Simulation summary

pyrite-type NiS2 in Pa-3 by r²SCAN+rVV10 -> volume per atom 15.2 A^3/atom [lab value: volume 15.24 Å³/atom (135 K, diffraction)]
spinel Tm2CdS4 by optB88-vdW -> volume per atom 24.7 A^3/atom
CeCoIn5 in P4/mmm, No. 123 by r²SCAN0 -> volume per atom 23.9 A^3/atom [lab value: volume 22.80 Å³/atom (diffraction)]
brannerite-type magnesium metavanadate by optB88-vdW -> volume per atom 11.3 A^3/atom [lab value: volume 11.28 Å³/atom (diffraction)]
B1 dysprosium arsenide by AM05 -> volume per atom 23.5 A^3/atom [lab value: volume 24.14 Å³/atom (diffraction)]
scheelite-type barium molybdate by rev-vdW-DF2 -> volume per atom 16.7 A^3/atom [lab value: volume 16.67 Å³/atom (298 K, diffraction)]
Lu5Si3 in P63/mcm, No. 193 by hybrid DFT (HSE06) -> volume per atom 22.6 A^3/atom [lab value: volume 22.35 Å³/atom (diffraction)]
Heusler Co2TiAl by AM05 -> volume per atom 11.9 A^3/atom
rhenium heptoxide in P212121, No. 19 by BEEF-vdW -> volume per atom 16.3 A^3/atom [lab value: volume 14.38 Å³/atom (diffraction)]
rock-salt cesium hydride by revTPSS -> volume per atom 32.4 A^3/atom [lab value: volume 32.40 Å³/atom (diffraction)]
hemimorphite (Zn4Si2O7(OH)2·H2O) by r²SCAN+D4 -> volume per atom 11.4 A^3/atom [lab value: volume 11.48 Å³/atom (diffraction)]
potassium fluoride in Fm-3m, No. 225 by DFT (r2SCAN) -> volume per atom 18.9 A^3/atom [lab value: volume 19.11 Å³/atom (diffraction)]
Ta4AlC3 MAX phase by r²SCAN+D4 -> volume per atom 12.7 A^3/atom [lab value: volume 12.64 Å³/atom (293 K, diffraction)]
Heusler Ni2NbGa in Fm-3m by RPBE -> volume per atom 13.7 A^3/atom
BiVO2(SeO3)2 in P21/c by HSE06+D3 -> volume per atom 13.4 A^3/atom [lab value: volume 13.71 Å³/atom (293 K, diffraction)]
tetragonal pentavanadium trisilicide by revPBE -> volume per atom 13.2 A^3/atom [lab value: volume 13.21 Å³/atom (diffraction)]